Within r2SCAN, SrCa2Ag6 (P6/mmm) is found to have an interband ε_2 at 0.5 eV of 35, an interband ε_2 at 0.75 eV of 8.6, an interband ε_2 at 1 eV of 7.3, an interband ε_2 at 1.25 eV of 21, an interband ε_2 at 1.5 eV of 17 and an interband ε_2 at 2 eV of 10.
UPtAl (P-62m) was studied in r2SCAN, where its net magnetic moment μ equals 0.0 μB per atom. When it is measured, the saturation moment per atom is 0.46 μB (magnetisation along the easy c axis).
Mg4RhCu (P4/mmm) was studied in r2SCAN, where its interband ε_2 at 3 eV equals 9.0 and its interband ε_2 at 5 eV equals 3.3.
SrY2In2 (P4/mbm) was studied in r2SCAN, where its volume equals 31 Å^3/atom.
The Mössbauer signal from 121Sb nuclei in Nb3CSb (Cmcm) was studied in r2SCAN, where its Sb Mössbauer shift δ (w.r.t. InSb) equals 2.13 mm/s, its electric quadrupole interaction parameter eQV_zz for antimony equals 2.26 mm/s, its main component V_zz of the EFG tensor at Sb equals -5.17 ×10²¹ V/m² and its quadrupole asymmetry parameter for antimony equals 0.16.
Within r2SCAN, RhPt2Al4 (R-3m) is found to have a bandwidth of hyperbolic dispersion of 0.00 eV and an average interband ε₂ between 800 and 2500 nm of 21.
Within r2SCAN, Sc2NiP2 (P63/mmc) is found to have an unsigned quadrupole coupling constant (QCC) of Ni of 11.9 MHz and a frequency of the uppermost Ni NQR line of 5.96 MHz.
Within r2SCAN, Mo3Al2Si4 (C2) is found to have a ⟨q_Bader⟩(Mo) of -0.41 e, a ⟨q_Bader⟩(Al) of 1.76 e and a ⟨q_Bader⟩(Si) of -0.57 e.